Formula & Space group & System & Method & Remark & Result & experimental value \\
\hline
EuCuP & No. 194 & - & DFT-LDA & - & largest spin moment on one atom 6.519 μB & - \\
NiO$_{8}$Cl$_{2}$ & - & 2D sheet, biaxial in-plane strain ε = -0.5% & RPBE+U & - & largest spin moment on one atom 1.839 μB & - \\
EuSrSiS$_{4}$ & No. 11 & - & PBE+U & - & largest spin moment on one atom 6.730 μB & - \\
Ba$_{2}$ZrMnO$_{6}$ & No. 123 & - & HSE06 hybrid DFT & not the ground state & largest spin moment on one atom 2.709 μB & - \\
LiFeO$_{2}$ (lithium iron dioxide) & No. 227 & - & PBE+U & - & largest spin moment on one atom 4.280 μB & LiFeO2 (tetragonal, I41/amd): ordered moment = 4.5 μB (for Fe, 77 K) \\
Mn$_{2}$AlO$_{3}$F & No. 62 & - & r2SCAN meta-GGA & - & largest spin moment on one atom 4.580 μB & - \\
Na$_{2}$MnO$_{3}$ & No. 12 & - & optB86b-vdW & not the ground state & largest spin moment on one atom 2.742 μB & - \\
Tl$_{2}$In$_{2}$V$_{2}$O$_{7}$ & No. 164 & - & PBE+U & - & largest spin moment on one atom 0.000 μB & - \\
SrCaFe$_{2}$O$_{6}$ & No. 123 & - & DFT (PBEsol) & - & largest spin moment on one atom 2.831 μB & - \\
CuAlCr$_{4}$S$_{8}$ & No. 216 & pressurized to 9 GPa & DFT (PBE) & - & largest spin moment on one atom 2.826 μB & CuAlCr4S8 (F-43m) at ambient pressure: ordered moment = 2.2 μB (for Cr, 2 K, powder neutron diffraction) \\
Zn$_{3}$CoBr$_{8}$ & - & 2D sheet & r2SCAN meta-GGA & - & largest spin moment on one atom 2.593 μB & - \\
Na$_{4}$FeO$_{3}$ & No. 9 & -1% strain applied along the [001] axis & revTPSS & - & largest spin moment on one atom 3.358 μB & - \\
La4FeZnO8 & P1 & - & PBE+U & - & largest spin moment on one atom 3.700 μB & - \\
SrV2P4O14 & P-1 & +1.5% uniaxial strain along [010] & DFT (PBEsol) & - & largest spin moment on one atom 1.866 μB; energy relative to the unstrained cell 0.857 meV/atom; uniaxial stress, positive in tension 1.621 GPa & - \\
β-iron(II) sulphate & - & +3% strain applied along the [001] axis & B3LYP & - & largest spin moment on one atom 3.680 μB & unstrained FeSO4 (orthorhombic, Cmcm): ordered moment = 4.1 μB (for Fe, 4.2 K) \\
NaFeF$_{3}$ (sodium iron trifluoride) & No. 63 & spins antiparallel between neighbouring (001) planes & PBE0 & - & largest spin moment on one atom 3.492 μB & NaFeF3 (Pnma): ordered moment = 4.246 μB (for Fe, 2 K, neutron powder diffraction) \\
rutile nickelous fluoride & No. 136 & - & PBE+U & - & largest spin moment on one atom 1.864 μB & ordered moment = 2 μB (tetragonal, for Ni, 23 K) \\
HfVO$_{4}$ & No. 109 & - & DFT (PBE) & doubtful & largest spin moment on one atom 0.813 μB & - \\
RbMnBi & No. 129 & - & DFT (PBE) & - & largest spin moment on one atom 3.879 μB & ordered moment = 4.24 μB (for Mn, at 4.2 K, by neutron diffraction, on a powder) \\
rhodochrosite (MnCO3) & R-3c & -1% uniaxial strain along [11-20] & PBE+U & - & largest spin moment on one atom 4.661 μB & unstrained MnCO3 (calcite, R-3c): ordered moment = 5 μB (for Mn) \\
SrCaTiMnO$_{6}$ & No. 47 & - & DFT (PBE) & - & largest spin moment on one atom 2.585 μB & - \\
Mg$_{4}$MnRh & No. 180 & - & DFT (PBE) & - & largest spin moment on one atom 3.650 μB & - \\
In2V2O3S3 & C2 & spins ferromagnetic & PBE+U & - & largest spin moment on one atom 1.878 μB & - \\
HfTi$_{2}$VO$_{8}$ & No. 3 & - & rSCAN & - & largest spin moment on one atom 0.953 μB & - \\